Compound & Space group & System & Functional & Remark & Result & expt. \\
\hline
ordered Ti$_{0.5}$Zr$_{0.5}$N(110) & P4/mmm & 11.0 Å thick & GGA-PBEsol & - & work function 2.55 eV & - \\
ordered Ge$_{0.8}$Si$_{0.2}$ & Cm & Al at the Ge position (site 1 of 8), substituted fraction x = 1/24 & GGA-PBE & doubtful & substitution energy 0.33 eV & - \\
C$_3$Si$_5$ & P$\bar{4}$3m & - & Tersoff (force field) & - & volume 12.6 Å³ per atom & - \\
tantalum molybdenum selenide (TaMoSe$_4$) & P$\bar{6}$m2 & neutral Mo vacancy, 24-site supercell & optB88-vdW & - & density of states within about 0.4 eV of the Fermi level 0.706 states/eV per atom & - \\
potassium rubidium chromium fluoride (KRbCrF$_6$) & F$\bar{4}$3m & - & GGA-PBEsol & - & highest zone-centre vibration of the computed cell 607.8 cm⁻¹; largest spin moment on one atom 1.884 μB; energy of mixing from Rb2CrF6 and K2CrF6 in the Fm-3m structure 2.930 meV/atom & - \\
ordered PbSe$_{0.5}$Te$_{0.5}$(11$\bar{2}$0) & R$\bar{3}$m & 8.9 Å thick & GGA-PBE & - & electron affinity 3.78 eV & - \\
lutetium gallium aluminum oxide (LuGaAl$_2$O$_6$) & R3 & - & DFT-LDA & - & bulk modulus 212 GPa & - \\
gallium monoselenide & P$\bar{6}$m2 & - & DFT-LDA & - & volume 23.5 Å³ per atom & volume = 24.14 Å³/atom (diffraction) \\
W2MoS5Se & - & Bi substituting for S (site 4 of 5) in a sheet, 1 in 15 & GGA-PBE & doubtful & ionization potential 5.56 eV & - \\
Mn-Zn compound MnZn & Pm$\bar{3}$m & (110) surface plane, 4.2 Å thick & WC & - & work function 4.51 eV & - \\
InGa3S4 & P3m1 & I substituting for S (site 3 of 4), 1 in 16 & rev-vdW-DF2 & doubtful & net spin moment of the cell 0.108 μB; largest spin moment on one atom 0.007 μB & - \\
cesium nickel oxide (Cs$_2$NiO$_2$) & I4/mmm & (110) surface plane, 9.2 Å thick & GGA-PBEsol & - & ionization potential 3.71 eV & - \\